DFT results

Within HSE06@PBE, a sheet of SnPbSSe (-1.5% biaxial strain in its plane) is found to have a theoretical band gap of 1.6 eV.
Within LDA, Ag₂Ga₂Se₃Te in P3m1 (cell parameters taken from In₂Ga₂Se₃Te) is found to have a density of states within about 0.2 eV of the Fermi energy of 0.666 states/eV per atom.
CuH₂InO₂ in P4̄m2 (pressure: 8 GPa) was studied in PET-MAD-S 1.6 (machine-learned potential), where its volume per atom equals 10 Å^3/atom.
Within PET-OMat-S (machine-learned potential), Ge₆SiSn₅ in P31m is found to have a volume per atom of 28 Å^3/atom.
Within r2SCAN, HgSe₂Zn in P3m1 (under biaxial strain of -0.8% in the (101̄0) plane) is found to have a volume per atom of 26 Å^3/atom.
An atomically thin sheet of BrGe₂P (biaxially strained in plane by +2%) was studied in PET-OMAD-S (machine-learned potential), where its E(ε) − E(0) equals 3.952 meV atom⁻¹ and its average in-plane stress σ2D (+ tensile, − compressive) equals 1.439 N/m.
Ca₂O₆RuTi in P4/mmm was studied in LDA, where its volume per atom equals 11 Å^3/atom.
Within r2SCAN, KLaO₆Zr₂ in P4/mmm is found to have a ΔHf of -3.5 eV per atom.
Within HSE06, stishovite (O₂Si) in P4₂/mnm is found to have a theoretical lowest direct band-gap energy E_dir of 7.110 eV. Experiment gives O2Si (P42/mnm) an optical gap of 8.75 eV (single crystal, 290 K, optical absorption threshold).
Within PBEsol, CuRh₄Ta₂Ti₃ in P4mm is found to have a ΔHf of -0.5 eV per atom.
Within LDA, CrMnTe₂ in Pnnm is found to have a unit-cell edge length a of 5.904 Å, a b of 6.667 Å, a c of 3.846 Å, a theoretical density of 7.945 g/cm3, a mean nearest-neighbour distance of 2.665 Å and a shortest Te–X distance (X in the first shell) of 2.665 Å.
CoTe in P6₃/mmc was studied in PET-OMat-S (machine-learned potential) (remark: without LO-TO splitting), where its top zone-centre optical mode equals 216 1/cm.
Within HSE06@PBE, O₅Ta₂ in Pmmn (uniaxial [010] strain of -1.5%) is found to have a theoretical lowest direct band-gap energy E_dir of 4.771 eV. When unstrained O5Ta2 (Amm2) is measured, the band gap is 4.0 eV (powder, diffuse reflectance).
PTa in P6̄m2 (cell parameters taken from MoP) was studied in PBEsol, where its density of states within about 0.2 eV of the Fermi energy equals 0.159 states/eV per atom.
Within PBE, K5AgS3 in P-62m (+0.5% biaxial strain in the (0001) plane) is found to have a unit-cell edge length a of 8.620 Å, a c of 4.735 Å, a theoretical density of 2.177 g/cm3, a mean nearest-neighbour distance of 2.907 Å, a shortest S–X distance (X in the first shell) of 2.532 Å and a maximum first-shell bond length around sulfur of 2.532 Å.
NbW in P4/mmm was studied in AM05, where its volume per atom equals 17 Å^3/atom.